Simulation summary

Formula  Space group  System  experiment  Method  Remark  Result
rhombohedral magnesium tantalum carbide (MgTa2C)  R-3m, rhombohedral  -  -  GGA-PBEsol  -  bulk elastic modulus 147 GPa
tetragonal AuCu4 intermetallic  I4/m, tetragonal  -  -  GGA-PBEsol  without LO-TO splitting  highest Γ-point phonon frequency 216 cm-1
trigonal GaLiRbCsH6  P3m1, trigonal  -  -  r²SCAN  -  frequency of the lowest Γ-point optical mode (negative values denote imaginary frequencies) 56.50 cm-1; relative permittivity ε_r (electronic contribution, averaged over directions) 3.356; long-wavelength index of refraction (isotropic average) 1.832
tetragonal V2Ru3Zn intermetallic  P4/mmm, tetragonal  -  -  HSE12  -  elastic stiffness coefficient c44 132.9 GPa; Poisson's ratio (Hill) 0.271; longitudinal sound speed in the polycrystalline material 6.650 km/s; transverse elastic wave velocity in the polycrystal 3.728 km/s; Θ_D (elastic) 522.5 K
rhombohedral Ba4N2HI  R-3m, rhombohedral  -  -  AM05  doubtful  hole effective mass m_h* harmonically averaged over directions 1.326 mₑ
monoclinic tungsten molybdenum germanide (WMoGe4)  C2/m, monoclinic  -  -  HSE03  -  DOS within ~0.2 eV of E_F 0.115 states/eV per atom
MgLaNS  P4/mmm  -  -  WC  doubtful: the gap is so narrow that the bands may be inverted  hole effective mass m_h* harmonically averaged over directions 0.514 mₑ
rhombohedral Ta2W3Mn intermetallic  R-3m, rhombohedral  -  -  MACE-MPA-0 (machine-learned potential)  -  formation energy -0.05 eV atom⁻¹
tetragonal Ca4Ba2P2SbAs  I4mm, tetragonal  -  -  PET-OMAD-S+D3(BJ) (machine-learned potential)  -  formation energy -1.00 eV atom⁻¹
rhombohedral BiMg2SbO6  R-3, rhombohedral  -  -  GGA-PBEsol  -  bulk elastic modulus 147 GPa
tetragonal gallium oxide (GaO)  I4/mmm, tetragonal  -  -  optB88-vdW  -  theoretical energy band gap 1.10 eV
cubic sodium silver hafnium sulfide (NaAg3HfS4)  P-43m, cubic  +1.12% [001]/[110] shear strain  -  mBJ  -  theoretical direct band gap 3.124 eV
monoclinic silver thallium bismuth oxide (Ag3Tl2BiO6)  C2/m, monoclinic  -  -  HSE  -  frequency of the lowest Γ-point optical mode (negative values denote imaginary frequencies) 24.28 cm-1
orthorhombic Ti4Mo3Rh intermetallic  Pmmm, orthorhombic  -  -  GGA-PBEsol  -  bulk elastic modulus 195 GPa
trigonal KCs2At3  P-3m1, trigonal  in the Rb2KAt3 lattice  -  DD-r2SCANH  -  theoretical direct band gap 5.444 eV
tetragonal Ta4NiCo intermetallic  I422, tetragonal  uniaxial [001] strain of +1.5%  -  r²SCAN  -  cell parameter a 6.111 Å; c 4.976 Å; volumetric mass density 15.04 g/cm³; mean nearest-neighbour distance 2.570 Å; minimum distance from Co to its nearest neighbors 2.488 Å; maximum distance from Co to its first-shell neighbors 2.610 Å
zinc blende AlN  -  -  AlN (F-43m): smallest direct gap 5.93 eV (film, spectroscopic ellipsometry)  BEEF-vdW  -  theoretical direct band gap 4.158 eV
orthorhombic Zr3Co intermetallic  Cmcm, orthorhombic  +0.75% [010]/[001] shear strain  -  PET-OMAD-S (machine-learned potential)  without LO-TO splitting  highest Γ-point phonon frequency 212 cm-1
HfIn2  P4/mmm  -  -  PET-MAD-S 1.6 (machine-learned potential)  -  elastic stiffness coefficient c44 20.83 GPa; Poisson's ratio (Hill) 0.313; longitudinal sound speed in the polycrystalline material 3.489 km/s; transverse elastic wave velocity in the polycrystal 1.820 km/s; Θ_D (elastic) 212.2 K
cubic ZrNi4Zn intermetallic  F-43m, cubic  -  -  LDA  -  formation energy -0.46 eV atom⁻¹
K3ClBr2  P-3m1  at 0.5 GPa  -  GGA-PBEsol  -  volume 32.6 Å³/atom
MgHf2In  C2/m  -  -  GGA-PBEsol  -  DOS within ~0.4 eV of E_F 0.824 states/eV per atom; largest normal-mode wavenumber at the simulation cell's Brillouin-zone center 271.0 cm-1
rhombohedral TeS2  R-3m, rhombohedral  uniaxial [11-20] strain of +2.4%  -  rev-vdW-DF2  -  energy difference ΔE with respect to the unstrained lattice 3.296 meV/atom; uniaxial stress (tension positive) 1.755 GPa
trigonal lithium iridium sulfide (LiIrS2)  P-3m1, trigonal  -  -  r²SCAN  -  theoretical energy band gap 1.41 eV